Crystal, Symmetry, System, Functional, Remark, Result, expt.
rhombohedral Ba2PdTe, "R-3m, no. 166", -, optB86b-vdW, -, volume 38.0 Å³/atom, -
cubic antiperovskite Ba3SnO, -, under uniaxial strain of +1.5% in the [001] direction, r²SCAN, -, volume 32.9 Å³/atom, unstrained Ba3SnO (Pm-3m): volume 32.34 Å³/atom (diffraction)
monoclinic ZrSc5Ru8In2, "P2/m, no. 10", -, optB86b-vdW, -, density of states within about 0.4 eV of the Fermi level 0.830 states/eV per atom, -
rhombohedral KYIn2Cl6, "R3, no. 146", +1.5% [1-100]/[0001] shear strain, HSE06, -, theoretical smallest direct gap 4.790 eV; energy relative to the unstrained cell 0.141 meV/atom; shear stress 0.085 GPa, -
monoclinic LaAlSe2, "Cm, no. 8", -, GGA-PBEsol, -, formation energy -1.39 eV/atom, -
Cs2Na2Mg4Sb3As, I4mm, -, HSE06, -, formation energy -0.64 eV/atom, -
rhombohedral Pb4CdS2Se3, "R-3m, no. 166", -, HSE06, -, theoretical smallest direct gap 0.922 eV; hole mass (harmonic mean over directions) 0.216 m_e; shear modulus (Hill average) 23.30 GPa; Young's modulus (Hill average) 61.48 GPa; elastic constant C11 84.59 GPa; elastic constant C12 43.65 GPa, -
rhombohedral Ba2LaRuO6, "R-3, no. 148", -, r2SCAN+SOC, -, net magnetic moment 0.30 μB/atom, -
hexagonal Mn3SnGe2, "P6/mmm, no. 191", -, PBEsol+SOC, -, "density of states within about 0.2 eV of the Fermi level 0.504 states/eV per atom; largest spin moment on one atom 1.988 μB; largest orbital moment on one atom, in size 0.027 μB", -
rhombohedral ScTlF6, "R-3, no. 148", -, PET-MAD-S 1.6 (machine-learned potential), -, volume 15.3 Å³/atom, -
orthorhombic OF2, "Pnma, no. 62", at 4 GPa, r2SCAN+D3(BJ), doubtful, lattice constant a 9.194 Å; lattice constant b 2.856 Å; lattice constant c 4.961 Å; density 2.753 g/cm³; mean distance to the nearest neighbour 1.414 Å; shortest distance from O to its first shell of neighbours 1.413 Å, -
tetragonal ordered Hf0.5Zr0.5O2, "I41/a, no. 88", "(001) biaxial strain, ε = -1%", GGA-PBEsol, -, strain normal to the (001) plane 0.451 %, -
orthorhombic LaSm5IrSe2, "Amm2, no. 38", -, GGA-PBEsol, -, formation energy -1.00 eV/atom, -
tetragonal MoRh4Cu, "I422, no. 97", -, GGA-PBEsol, doubtful: two programs disagree under PBEsol, refractive index at 589 nm 4.108; extinction coefficient at 589 nm 4.273; refractive index at 193 nm 0.902, -
β-CoGa, -, -, PBEsol+DMFT, -, largest lasting moment of a d shell in the paramagnet 0.202 μB; largest instantaneous moment of a d shell 1.370 μB; mass enhancement of the quasiparticles 1.486, -
Pt2PN3, P21, -, PET-MAD-S 1.6 (machine-learned potential), -, lowest optical phonon at the zone centre (negative if imaginary) 136.5 cm⁻¹, -
GdOH, R-3m, -, GAM, -, elastic constant C33 141.0 GPa; elastic constant C44 52.07 GPa; largest spin moment on one atom 6.743 μB; Poisson's ratio (Hill average) 0.266; longitudinal speed of sound in a polycrystal 4.845 km/s; transverse speed of sound in a polycrystal 2.737 km/s, -
ferroelectric LiTaO3, "R3c, no. 161", "ε = +2% along [1-100], all other strain components zero", HSE06, -, "theoretical smallest direct gap 5.235 eV; hole mass (harmonic mean over directions) 2.116 m_e; energy relative to the unstrained cell 2.754 meV/atom; uniaxial stress, positive in tension 4.568 GPa", unstrained LiTaO3 (R3c): smallest direct gap 4.9 eV (298 K)
monoclinic La2AgAs2O, "C2/m, no. 12", under uniaxial strain of +0.8% in the [001] direction, HSE06, -, lattice constant a 15.45 Å; lattice constant b 4.374 Å; lattice constant c 11.12 Å; density 6.802 g/cm³; mean distance to the nearest neighbour 2.485 Å; shortest distance from La to its first shell of neighbours 2.372 Å, -
hexagonal Nb3Co3Ge2Si, "P-62m, no. 189", -, GGA-PBEsol, -, net magnetic moment 0.17 μB/atom, -
BaRu2SbP, I4mm, -, HSE06, without LO-TO splitting, highest zone-center phonon frequency 368 cm-1, -
trigonal ordered CdSe0.5Te0.5, "P3m1, no. 156", -, RS-DDH, -, theoretical smallest direct gap 1.088 eV, -
monoclinic C4H6N6S3, "C2/c, no. 15", -, HSE06+D3, -, density 1.685 g/cm³; mean distance to the nearest neighbour 1.238 Å; lattice constant a 13.16 Å; lattice constant b 8.603 Å; lattice constant c 8.154 Å; β of the conventional cell 90.36 °, -
Fe3Ni, Cmmm, -, vdW-DF-cx, -, density of states within about 0.2 eV of the Fermi level 1.103 states/eV per atom; mean Fermi velocity 2.794 10⁵ m/s; spin polarisation near the Fermi level -9.63 %; largest spin moment on one atom 2.423 μB; energy relative to the R-3m structure -8.13 meV/atom, -
Y4CoTe3, Cmmm, -, SevenNet-l3i5 (machine-learned potential), -, formation energy -1.06 eV/atom, -
tetragonal Nb8Cr, "I4/mmm, no. 139", -, r²SCAN, -, density of states within about 0.2 eV of the Fermi level 1.294 states/eV per atom, -
monoclinic Rb2SrSn2S4, "C2/m, no. 12", -, HSE06, -, volume 31.0 Å³/atom, -
orthorhombic Pt2CoPdNi4Si4, "Amm2, no. 38", "+1% biaxial strain parallel to (001), zero out-of-plane strain", HSE06, -, theoretical band gap 0.00 eV, -
trigonal Pt3Pd2Cu, "P-3m1, no. 164", -, GGA-PBEsol, -, formation energy -0.07 eV/atom, -
tetragonal Mg2CuGaSe4, "I-4, no. 82", at 2 GPa, GGA-PBEsol, -, volume 23.1 Å³/atom, -
Co2O, P-31m, -, MS0, -, density of states within about 0.2 eV of the Fermi level 0.413 states/eV per atom; spin polarisation near the Fermi level -72.49 %; largest spin moment on one atom 2.179 μB, -
Sr2GeO2Se2, C2/m, -, MACE-MPA-0 (machine-learned potential), -, shear modulus (Hill average) 21.01 GPa; Young's modulus (Hill average) 55.54 GPa; Poisson's ratio (Hill average) 0.322; longitudinal speed of sound in a polycrystal 3.982 km/s; transverse speed of sound in a polycrystal 2.042 km/s; elastic Debye temperature 248.4 K, -